Simulation summary

At the evGW0 from r²SCAN level, Al₂HgTeSe₃ (space group P1) shows a minimum direct band gap (evGW0) of 2.72 eV. According to DFT-r2SCAN, Ru₇Mo (space group P-6m2) has a calculated density of 12.15 g cm⁻³, a signed distance to the hull of all other phases (positive above) of -11 meV per atom, a cohesive energy of the solid of 6.25 eV atom⁻¹ and an electronic density of states at the Fermi level N(EF) of 0.75 per eV per atom. At the DFT-r2SCAN level, the (1 0 3) surface of GaHg₂CuS₄ (space group I-4) shows a specific surface energy of 0.43 J m⁻². At the r²SCAN+U, scaled to measurement level, MgSO₄ (space group I-4) shows a photoluminescence (PL) emission energy of divalent manganese from r2SCAN with a Hubbard U correction of 2.35 eV. According to r²SCAN+rVV10, a neutral Pt vacancy in Pd2PtBi2Sb (space group P63/mmc) has a change in net magnetic moment per vacancy of 0.00 μ_B. At the DFT-HSE06 level, Y₃TlF₁₀ (space group Fm-3m) shows a calculated energy band gap of 7.20 eV. At the DFT-r2SCAN level, Rh₂MgGe₂ (space group P-3m1) shows a net magnetization of 0.00 μB per atom. According to r²SCAN+rVV10, the (1 0 0) surface of WCsS₃ (space group C2/m) has a specific surface energy of 0.22 J m⁻². According to DFT-r2SCAN, Tl2Ag2TiTe4 (space group P42/mcm) has a calculated density of 6.65 g cm⁻³, a signed distance to the hull of all other phases (positive above) of -9 meV per atom and a cohesive energy of the solid of 3.09 eV atom⁻¹. According to DFT-r2SCAN, Ti₄KSiO₂Te₂ (space group P4/mmm) has an atomic volume of 19.5 Å3/atom. At the DFT-r2SCAN level, NiCo₅La₂BaSi₆ (space group I-4m2) shows a compression modulus of 91 GPa. At the r²SCAN+rVV10 level, RhEr₂Si₃ (space group C222₁) shows an atomic volume of 18.6 Å3/atom. Experiment gives RhEr2Si3 (P-62c) a volume of 18.24 Å³/atom (diffraction). At the DFT-r2SCAN level, Mg₁₆Ca₇LiF₄₈ (space group P2) (remark: the magnetic order is undecided) shows a net magnetization of 0.01 μB per atom. At the DFT-HSE06 level, In₃AsS₃ (space group R-3m) shows a calculated minimum direct band gap of 0.90 eV and a calculated band gap with SOC of 0.68 eV. According to learned potential, on a structure that it relaxed and DFT didn't, the (0 0 1) surface of Pt₁₆Co₈BP₃ (space group P4/mmm) (slab: large) has a H₂O adsorption energy from a machine learning potential (structure relaxed with that potential, not DFT) of -0.49 eV, a NH₃ adsorption energy from a machine learning potential (structure relaxed with that potential, not DFT) of -1.32 eV and an E_ads(H₂O) − E_ads(NH₃) (MLIP energies, MLIP-relaxed geometry, no DFT relaxation) of 0.83 eV. According to r²SCAN+rVV10, SnTe (space group Pm-3m) has a net magnetization of 0.00 μB per atom. At the DFT-r2SCAN level, Ir₃Mn₂Ge₂ (space group Immm) shows a ΔHf of -0.29 eV atom⁻¹. At the the study of adsorption in HSE06+D4 (starting from r²SCAN+rVV10's structures) level, the (0 0 1) surface of Al₂Li₂GeTe₆ (space group C2) (slab: large) shows an E_ads(H) from HSE06+D4 of -0.22 eV. At the DFT-r2SCAN level, InRhZr₂Sc₂ (space group P4/mmm) shows a calculated density of 6.58 g cm⁻³, a signed distance to the hull of all other phases (positive above) of 35 meV per atom, a cohesive energy of the solid of 5.08 eV atom⁻¹ and an electronic density of states at the Fermi level N(EF) of 0.75 per eV per atom. According to r²SCAN+rVV10, As₄S₄ (space group C2/c) has a calculated minimum direct band gap of 2.03 eV. At the r²SCAN+rVV10 level, Mg₂GeTe₂Se₂ (space group C2) shows a net magnetization of 0.00 μB per atom. At the DFT-HSE06 level, GaVP₄O₁₄ (space group P2₁) shows a calculated energy band gap of 2.49 eV. According to DFT-r2SCAN, Mg3Ir8Ge4 (space group Pm-3m) has a net magnetization of 0.00 μB per atom. At the DFT-r2SCAN level, Mn2FeRh3 (space group P-3m1) shows a maximum local magnetic moment of 3.79 μ_B, a μ_0M_s of 1.87 T, an absolute spin polarisation at the Fermi level of 78 % and an E(lowest non-FM order) − E(FM) of 47 meV per magnetic atom.